crystal, symmetry, system, method, remark, result, experiment
LaFCl2, R3m, -, vdW-DF-cx, -, formation energy -3.18 eV per atom, -
Sr2Rh2Ru, Immm, -, LDA, -, DOS near EF (about ±0.2 eV) 1.399 states/eV per atom; spin polarization P close to the Fermi level 3.12 %; maximum spin magnetic moment on a single atom 0.230 μB, -
MgCu2F12, P-4m2, at 2 gigapascals, rev-vdW-DF2, doubtful: the gap is so narrow that the bands may be inverted, conduction-band effective mass 0.80 m₀, -
PtZn2Ge, P6_3/mmc, -1.5% (0001) biaxial strain, PET-OMat-S (machine-learned potential), -, volume 16.2 Å3/atom, -
NiCo5Ge3, P63/mcm, at 2 GPa, SevenNet-l3i5 (machine-learned potential), -, volume 11.5 Å3/atom, -
Sb4TeSe3Cl4, P3m1, -2.4% (0001) biaxial strain, LDA, -, hole effective mass (harmonic mean over directions) 0.471 m₀; strain energy 7.043 meV atom⁻¹; mean in-plane stress σ∥ (positive = tensile) -1.760 GPa, -
ScAgCu2F8, I-4, +3.6% biaxial strain in the (001) plane, MACE-MPA-0 (machine-learned potential), -, volume 13.1 Å3/atom, -
Sc6Ru4FeCo, P4/mmm, -, PBEsol+SOC, -, DOS near EF (about ±0.4 eV) 0.881 states/eV per atom; maximum spin magnetic moment on a single atom 1.703 μB; largest single-atom μ_orb (magnitude) 0.082 μB, -
InBi, Fm-3m, -, r²SCAN-L, -, DOS near EF (about ±0.2 eV) 0.684 states/eV per atom; mean magnitude of the group velocity on the Fermi surface 10.04 10⁵ m/s, -
Ir3NiSi2, Fmmm, -, MACE-MPA-0 (machine-learned potential), -, polycrystalline transverse sound velocity 2.473 km/s; Debye temperature from elastic wave velocities 338.6 K, -
YSb2O4Cl, P4/mmm, -, r2SCAN, -, conduction-band effective mass 0.29 m₀, -
TaSiSe2, P6_3/mmc, -, HSE06, -, bulk modulus K 73 GPa, -
NiPtO4, P-3m1, "-3% [0001] uniaxial strain, lateral dimensions fixed", r²SCAN+SOC, -, conduction-band effective mass 1.22 m₀, -
TiP-type HfAs, P63/mmc, +2% biaxial strain in the (0001) plane, r2SCAN, -, DOS near EF (about ±0.2 eV) 0.312 states/eV per atom; strain energy 9.085 meV atom⁻¹; mean in-plane stress σ∥ (positive = tensile) 3.632 GPa, -
ZnGaSnAs3, Imm2, -, r2SCAN, -, Debye temperature from elastic wave velocities 300.9 K, -
YbPt5, P6/mmm, +1.6% uniaxial strain along [0001], PBEsol, -, volume 17.7 Å3/atom, -
AsF3, Ama2, -, r²SCAN+D3(BJ), -, volume 15.8 Å3/atom, -
TaV2C2, Immm, at the lattice parameters of ZrV2C2, HSE06, -, DOS near EF (about ±0.2 eV) 0.304 states/eV per atom, -
Cu2GaAlS4, Ama2, -, HSE06, -, volume 18.9 Å3/atom, -
CrNi2Al3, P4/mmm, -, r2SCAN, not the ground state, density 5.546 g/cc; mean nearest-neighbour distance 2.511 angstrom; lattice parameter a 2.888 angstrom; unit cell dimension c 8.985 angstrom; mean distance d_avg of the 14 nearest atoms from the Cr site 2.764 angstrom, -
C2H12F6N6Ti, C2/m, +1.2% (001) biaxial strain, G0W0+BSE, -, RI at 589 nm (incl. excitons) 1.474, -
Sc2TiBiO6, R3, -, PBEsol, -, total magnetic moment per atom 0.09 Bohr magnetons per atom, -
La2TaNbO8, P-1, on the lattice of Lu2TaNbO8, r2SCAN, -, mean nearest-neighbour distance 1.949 angstrom; mean distance d_avg of the 8 nearest atoms from the La site 2.365 angstrom, -
Pb2Si3O8, C2/m, -, r²SCANh, -, computed band-gap energy 4.37 eV, -
ordered PbS0.25Te0.75, R-3m, -, PBEsol, -, computed band-gap energy 0.37 eV, -
Cs3Na3Bi2, P3m1, -, PET-OMAD-S (machine-learned potential), -, wavenumber of the lowest-lying optical phonon at the Brillouin zone centre (negative if imaginary) 24.10 cm-1, -
ZrTaAg8, C2/m, -, PET-MAD-S 1.6 (machine-learned potential), -, G_VRH 38.22 GPa; Young's modulus E in the Hill approximation 104.1 GPa; Poisson's ratio (Hill) 0.362; aggregate compressional wave velocity VP 4.073 km/s; polycrystalline transverse sound velocity 1.894 km/s; Debye temperature from elastic wave velocities 243.7 K, -
Ag3PS4, Pmn2_1, uniaxially strained by -3.6% along [010], HSE06, -, computed smallest direct gap 2.218 eV, "unstrained Ag3PS4 (Pmn21): optical gap 2.43 eV (at room temperature, by diffuse reflectance)"
Rb2UF6, P-62m, -, PBEsol, -, wavenumber of the lowest-lying optical phonon at the Brillouin zone centre (negative if imaginary) 49.28 cm-1, -
MnOsSe2, P-4m2, -, rev-vdW-DF2, -, orbital magnetic moment of the most magnetic element 0.095 μB, -
WReSeS3, -, "atomically thin sheet, uniaxially strained by +2% along a shortest lattice vector, transverse dimensions unchanged", r2SCAN, -, computed band-gap energy 0.00 eV, -
Ta8Ru3Zn, P4/mmm, -, PBEsol, without LO-TO splitting, highest phonon wavenumber at q = 0 (without LO–TO splitting) 218 cm-1, -